When LiYI3 (P6322) is calculated with r²SCAN+rVV10, the volume is 33 Å³ per atom.
When Ca2NH (Fd-3m, No. 227) is calculated with DFT-r2SCAN, the volume is 16 Å³ per atom. Experiment gives Ca2NH (Fd-3m) a volume of 16.28 Å³/atom (293 K, diffraction).